Computed values

At the DFT (r2SCAN) level, WMoSi$_{2}$C$_{4}$ (P3m1) shows an atomic volume of 11.5 Å^3/atom.

According to DFT (PBEsol), Ba2TlTaO6 (Fm-3m) has an E$_{form}$ of -2.50 eV per atom.

At the DFT (PBEsol) level, Sr$_{2}$Ag$_{2}$HfSe$_{5}$ (C2/m) shows a bulk elastic modulus of 61 GPa.

According to DFT (r2SCAN), La$_{2}$TiNbGe$_{2}$ (P-4m2) has an E$_{form}$ of -0.66 eV per atom.

According to hybrid DFT (HSE06), Ca$_{3}$Zn (P-6m2) (remark: without LO-TO splitting) has a maximum zone-center phonon frequency (no LO-TO splitting) of 160 cm⁻¹.

At the PET-MAD-S 1.6+D3(BJ) (machine-learned potential) level, Zr3S2Se4 (P-3m1) (+2% biaxial strain in the (0001) plane) shows a strain energy of 8.502 meV atom⁻¹ and a half-trace of the in-plane stress tensor (compression negative) of 2.736 GPa.

At the r2SCAN+SOC level, Ba$_{2}$Ag (I4/mmm) shows a DOS near E$_{F}$ (about ±0.2 eV) of 0.939 states/eV per atom and an average Fermi velocity of 3.914 10⁵ m/s.

According to hybrid DFT (HSE06), Cd$_{4}$S$_{3}$Te (Cm) has an atomic volume of 27.7 Å^3/atom.

When unstrained As2SSe2 (amorphous) is measured, the optical gap is 1.62 eV (298 K, glass; edge at 15% transmission, 0.178 cm thick (absorption about 8 cm-1), optical transmission). According to DFT (LDA), As$_{2}$SSe$_{2}$ (R-3m) ((0001) biaxial strain, ε = -0.75%) has a calculated band gap of 0.33 eV.

At the DFT (PBEsol) level, CrRh4 (I4/m) (-0.5% uniaxial strain along [100]) shows an atomic volume of 13.1 Å^3/atom.

According to hybrid DFT (HSE06), MoRh$_{2}$Zn (Pmmm) has a DOS near E$_{F}$ (about ±0.2 eV) of 0.460 states/eV per atom, an average Fermi velocity of 6.656 10⁵ m/s, an arithmetic mean of the Voigt and Reuss shear moduli of 107.6 GPa, a Young's modulus (Voigt–Reuss–Hill average) of 280.1 GPa, a ν$_{VRH}$ of 0.302 and an aggregate compressional wave velocity V$_{P}$ of 5.896 km/s.

At the PBEsol+SOC level, Mg$_{3}$Sc$_{4}$Ru (P4/mmm) shows a DOS near E$_{F}$ (about ±0.2 eV) of 0.859 states/eV per atom.

At the PET-OMAD-S (machine-learned potential) level, BaSrAg$_{2}$As$_{2}$ (P-3m1) shows an arithmetic mean of the Voigt and Reuss shear moduli of 31.38 GPa, a Young's modulus (Voigt–Reuss–Hill average) of 78.16 GPa, a C$_{11}$ of 116.8 GPa, a C$_{12}$ of 39.39 GPa, a C$_{13}$ of 28.78 GPa and a C$_{33}$ of 60.45 GPa.

At the DFT (r2SCAN) level, MgCd$_{3}$S$_{4}$ (I-42m) shows an atomic volume of 24.7 Å^3/atom.

At the DFT (r2SCAN) level, YScInN$_{3}$ (I4mm) ((001) biaxial strain, ε = +1.6%) shows a lattice constant a of 3.387 Å, a cell length c of 13.89 Å, a ρ$_{calc}$ of 6.059 g/cm^3, a ⟨d$_{NN}$⟩ of 2.253 Å, a maximum distance from Sc to its first-shell neighbors of 2.395 Å and a relative change in the (001) interplanar spacing of -1.236 %.

At the DFT (PBEsol) level, K2TeO4 (I-42m) shows a low-frequency dielectric constant of 4.1.

At the DFT (LDA) level, YVO4 (I41/amd) shows an E$_{form}$ of -3.37 eV per atom.

At the DFT (r2SCAN) level, Cu$_{2}$GaAlSe$_{4}$ (I-4) shows an atomic volume of 21.7 Å^3/atom.

According to PET-OMat-S (machine-learned potential), CaYTeSe (R3m) has an atomic volume of 27.7 Å^3/atom.

Experiment gives unstrained NiAl (Pm-3m) a volume of 11.96 Å³/atom (diffraction). According to optB88-vdW, B2 NiAl (-2% uniaxial deformation along [110]) has an atomic volume of 12.0 Å^3/atom.

At the r2SCANh level, Sr$_{2}$HgO$_{3}$ (I4/mmm) shows a calculated minimum direct band gap of 2.210 eV.

At the hybrid DFT (HSE06) level, SrPdPt$_{2}$O$_{6}$ (Cmmm) (remark: without LO-TO splitting) shows a maximum zone-center phonon frequency (no LO-TO splitting) of 721 cm⁻¹.

As measured, unstrained CdSnAs2 (I-42d) has a thermal conductivity of 7.5 W/(m K) (polycrystal, 300 K) and a thermal conductivity of 4 W/(m K) (298 K). At the DFT (PBEsol) level, CdSnAs$_{2}$ (P-4m2) ((001) biaxial strain, ε = -1.2%) shows a lowest zone-center optical phonon frequency (negative if imaginary) of 41.29 cm⁻¹, a lattice thermal conductivity (κ$_{xx}$ + κ$_{yy}$ + κ$_{zz}$)/3 at room temperature of 7.776 W/m-K, a κ$_{L}$ (⊥ c, 300 K) of 8.124 W/m-K, a κ$_{L}$,c(300 K) of 7.082 W/m-K and an isotropic average of the lattice thermal conductivity tensor at room temperature in the absence of isotopic disorder of 7.952 W/m-K.

In experiments on unstrained CdS (P63mc), the band gap is 2.42 eV (bulk). At the hybrid DFT (HSE06) level, wurtzite CdS (P63mc) (-1% uniaxial strain along [1-100]) shows a calculated band gap of 1.96 eV.

At the DFT (r2SCAN) level, CaLaIr (I4mm) shows an ab-plane electron-phonon resistivity at room temperature of 26.72 μΩ·cm, a c-axis electron-phonon resistivity at room temperature of 70.33 μΩ·cm, a total EPC strength λ of 0.274 and a mean free path of electrons at room temperature of 12.21 nm.

At the DFT (r2SCAN) level, ZnSiPBi (I2$_{1}$2$_{1}$2$_{1}$) shows an E$_{form}$ of 0.01 eV per atom.

At the DFT (r2SCAN) level, HfTi$_{3}$O$_{8}$ (C222) shows a lattice constant a of 5.409 Å, a unit-cell edge length b of 9.873 Å, a cell length c of 5.416 Å, a ρ$_{calc}$ of 5.168 g/cm^3 and a ⟨d$_{NN}$⟩ of 1.941 Å.

At the hybrid DFT (HSE06) level, ZrTa$_{2}$C (P6$_{3}$/mmc) (constrained to the ZrW$_{2}$C lattice) shows a DOS near E$_{F}$ (about ±0.2 eV) of 0.657 states/eV per atom.

At the DFT (r2SCAN) level, CaZr$_{2}$Ir$_{2}$ (I4/mmm) ((001) biaxial strain, ε = +3%) shows a relative change in the (001) interplanar spacing of -3.209 %.

At the DFT (r2SCAN) level, Cu$_{2}$AgZn (Pm) shows an atomic volume of 13.5 Å^3/atom.

According to hybrid DFT (HSE06), Ti$_{3}$Mo$_{2}$ (R-3m) (under biaxial strain of +2% in the (0001) plane, other dimensions fixed) has a lowest zone-center optical phonon frequency (negative if imaginary) of 117.8 cm⁻¹.

At the vdW-DF-cx level, Pd2B (Pnnm) shows a DOS near E$_{F}$ (about ±0.4 eV) of 0.262 states/eV per atom.